Task: estimate the PBEsol result for cadmium(II) chloride [Pnnm].
Answer: V/N 24.3 Å³/atom
In the lab, CdCl2 (R-3m) shows a volume of 24.94 Å³/atom (diffraction).

Q: What does PBE give for Pb [Fm-3m]?
A: The V/N is 32.1 Å³/atom.
Experiment gives it a volume of 30.32 Å³/atom (diffraction).

Task: estimate the PBEsol result for Ti2VCN2 [Immm].
Answer: V/N 9.2 Å³/atom

Q: What does PBEsol give for PdZnAl [F-43m]?
A: The V/N is 16.8 Å³/atom.

Task: estimate the PET-MAD-S 1.6 (machine-learned potential) result for NbWMo2 [Cmm2].
Answer: V/N 16.3 Å³/atom

Task: estimate the PBEsol result for In4Te3S3 [P1].
Answer: V/N 30.6 Å³/atom

Task: estimate the PBEsol result for CsRbLiInCl6 [R3m].
Answer: V/N 26.8 Å³/atom

Q: What does PBE give for MnP-type iridium monosilicide [Pnma]?
A: The V/N is 14.4 Å³/atom.
In experiments on it, the volume is 13.99 Å³/atom (diffraction).

Q: What does PBE give for ScZnInO4 [R3m]?
A: The V/N is 13.1 Å³/atom.

Task: estimate the PBEsol result for Cu2TiCr3S8 [R-3m].
Answer: V/N 16.5 Å³/atom

Q: What does PBEsol give for SnSb [P4/mmm]?
A: The V/N is 28.3 Å³/atom.
Experiment gives SnSb (Fm-3m) a volume of 28.79 Å³/atom (diffraction).

Task: estimate the SevenNet-0+D3(BJ) (machine-learned potential) result for boron thiophosphate [I-4].
Answer: V/N 18.3 Å³/atom
In the lab, BPS4 (I222) shows a volume of 22.15 Å³/atom (diffraction).

Q: What does PET-MAD-S 1.6 (machine-learned potential) give for Sc3InN4 [C2/m]?
A: The V/N is 11.6 Å³/atom.

Q: What does PET-OMat-S (machine-learned potential) give for BaNi2Al9 [P6/mmm]?
A: The V/N is 18.1 Å³/atom.

Task: estimate the PBE result for CdZnO2 [P3m1].
Answer: V/N 14.6 Å³/atom

Task: estimate the PET-OMat-S (machine-learned potential) result for MgCd2Zn3O6 [Cm].
Answer: V/N 13.8 Å³/atom